Task: estimate the r2SCAN meta-GGA result for the (001) surface of C49 TiSi$_2$ (7.1 Å film).
Answer: WF 4.51 eV
Experiment gives TiSi2 (Fddd) a work function of 4.1 eV.

Task: estimate the DFT (PBE) result for the (110) surface of Ru$_2$GeSi (P4/mmm, #123) (6.3 Å film).
Answer: D(E) averaged from about 0.2 eV below to about 0.2 eV above E$_F$ 0.581 states/eV per atom

Q: What does SevenNet-0 (machine-learned potential) give for a neutral Zn vacancy in smithsonite (ZnCO3) (R-3c) (40-atom cell, from the pure elements)?
A: The formation energy E$_f$ is 5.06 eV.

Q: What does WC give for the (11$\bar{2}$0) surface of InAl$_2$P$_3$ (P3m1, #156) (8.0 Å film) (remark: doubtful: it includes the strain energy of another functional's geometry)?
A: The γ$_{surf}$ is 0.82 J/m².

Q: What does PET-OMAD-S (machine-learned potential) give for neutral antisite arsenic on the phosphorus sublattice (AsP) (site 3 of 3) in Al$_6$P$_5$As (P$\bar{4}$m2, #115) (48-atom cell, from the pure elements)?
A: The formation energy E$_f$ is 0.30 eV.

Q: What does DFT (PBEsol) give for the (10$\bar{1}$0) surface of wurtzite InN (P6$_3$mc, #186) (6.2 Å film)?
A: The γ$_{surf}$ is 1.27 J/m².

Q: What does DFT (PBEsol) give for Ta3NbO10 (Pm) (remark: doubtful: it includes the strain energy of another functional's geometry)?
A: The alloy formation enthalpy from the Pbam parent compounds Ta$_2$O$_5$ and Nb$_2$O$_5$ is 0.580 meV atom⁻¹.

Task: estimate the r2SCAN meta-GGA result for substitutional silicon on the boron site (SiB) (next to 3 As and 1 Sb) in GaB$_2$AsSb$_2$ (P3m1, #156) (1 in 8).
Answer: D(E) averaged from about 0.4 eV below to about 0.4 eV above E$_F$ 0.154 states/eV per atom

Task: estimate the DFT (PBE) result for a neutral niobium-site vacancy (VNb) in TaNbC$_2$ (P4/mmm, #123) (32-atom cell, from the pure elements) (remark: doubtful: it includes the strain energy of another functional's geometry).
Answer: formation energy E$_f$ 4.18 eV

Task: estimate the r2SCAN meta-GGA result for wurtzite MgTe.
Answer: V/N 33.7 A^3/atom
Measurements on it find a volume of 33.00 Å³/atom (diffraction).

Q: What does DFT (PBE) give for the (11$\bar{2}$0) surface of InGaAlN$_3$ (P3m1, #156) (4.9 Å film)?
A: The VBM depth below vacuum is 5.10 eV.

Q: What does PBE+D3(BJ) give for a neutral nitrogen-site vacancy (VN) (site 6 of 6) in In$_2$GaAl$_3$N$_6$ (P3m1, #156) (36-atom cell, from the pure elements) (remark: doubtful: it includes the strain energy of another functional's geometry)?
A: The formation energy E$_f$ is 1.36 eV.

Task: estimate the DFT (PBEsol) result for CaP$_3$ (C2/m, #12).
Answer: theoretical bandgap energy 0.00 eV

Task: estimate the MACE-MPA-0 (machine-learned potential) result for neutral nitrogen in an interstitial position ($\mathrm{N_{i}}$) in FeSi-type CoSi (32-atom cell, Si-rich).
Answer: formation energy E$_f$ 2.24 eV

Q: What does PET-OMAD-S (machine-learned potential) give for HfTi$_2$N$_3$ (Immm, #71)?
A: The bulk modulus K is 255 GPa.

Task: estimate the r2SCAN meta-GGA result for TaNbAsP (Imm2, #44).
Answer: V/N 16.7 A^3/atom

Q: What does DFT (PBEsol) give for the (10-10) surface of Hf2CN (P-3m1) (11.0 Å film)?
A: The WF is 3.41 eV.

Task: estimate the DFT-LDA result for substitutional nitrogen on the oxygen site (NO) (site 5 of 6) in Mg$_2$CdZn$_3$O$_6$ (P3m1, #156) (1 in 18) (remark: doubtful: it includes the strain energy of another functional's geometry).
Answer: energy of substitution 4.27 eV

Task: estimate the MACE-MPA-0+D3(BJ) (machine-learned potential) result for substitutional bromine on the chlorine site (BrCl) in BeCl$_2$ (C2/c, #15) (1 in 20).
Answer: energy of substitution 0.52 eV

Task: estimate the HSEsol result for a neutral hafnium-site vacancy (VHf) in HfGeO$_4$ (Cmmm, #65) (48-atom cell).
Answer: theoretical widest band gap in the vicinity of the Fermi level 1.550 eV, theoretical gap between the highest occupied and lowest unoccupied levels 0.000 eV, net magnetic moment of the simulation cell (spin only) 4 μ_B and largest local spin magnetic moment μ$_{spin}$ 0.765 μ_B

Q: What does r2SCAN+D3(BJ)-ATM give for substitutional tantalum on the niobium site (TaNb) (site 2 of 2) in NbSiC$_2$ (P3m1, #156) (1 in 8)?
A: The D(E) averaged from about 0.4 eV below to about 0.4 eV above E$_F$ is 0.242 states/eV per atom.

Q: What does RPBE give for a thin (001)-oriented layer of InTe (about 9 Å thick)?
A: The WF is 4.39 eV.

Task: estimate the DFT (PBE) result for the (010) surface of TaWO$_4$ (Cmmm, #65) (3.6 Å film).
Answer: γ$_{surf}$ 1.31 J/m²

Q: What does DFT (PBE) give for TaC (Immm, #71)?
A: The V/N is 11.2 A^3/atom.
In experiments on TaC (Fm-3m), the volume is 11.04 Å³/atom (diffraction).

Q: What does DFT-LDA give for the (100) surface of VO$_2$(R) (4.5 Å film)?
A: The D(E) averaged from about 0.2 eV below to about 0.2 eV above E$_F$ is 0.928 states/eV per atom.

Task: estimate the HSE06@PBE result for the (10$\bar{1}$0) surface of wurtzite ZnO (P6$_3$mc, #186) (8.4 Å film).
Answer: theoretical direct gap E$_g$,dir 2.692 eV
In the lab, bulk ZnO (P63mc) shows a band gap of 3.37 eV (300 K).

Task: estimate the PBE+D3(BJ) result for substitutional silicon on the aluminum site (SiAl) (site 2 of 3) in Ga$_5$Al$_3$Se$_8$ (P3m1, #156) (1 in 12).
Answer: energy of substitution 1.99 eV

Task: estimate the DFT (PBE) result for substitutional arsenic on the sulfur site (AsS) in rock-salt BaS (Fm$\bar{3}$m, #225) (1 in 16) (remark: doubtful).
Answer: net magnetic moment of the simulation cell (spin only) 1 μ_B

Task: estimate the DFT (PBEsol) result for TaMoC$_2$ (Imm2, #44).
Answer: theoretical bandgap energy 0.00 eV

Q: What does PW91 give for the (111) surface of bcc Fe (4.9 Å film)?
A: The total magnetic moment per atom is 2.73 μ_B/atom.

Task: estimate the DFT (PBE) result for the (0001) surface of α-quartz GeO$_2$ (P3$_2$21, #154) (9.6 Å film).
Answer: γ$_{surf}$ 0.50 J/m²

Task: estimate the DFT (PBEsol) result for a neutral Al-on-Mo antisite in NbMoAl10 (R-3) (48-atom cell, from the pure elements) (remark: doubtful: it includes the strain energy of another functional's geometry).
Answer: formation energy E$_f$ 2.18 eV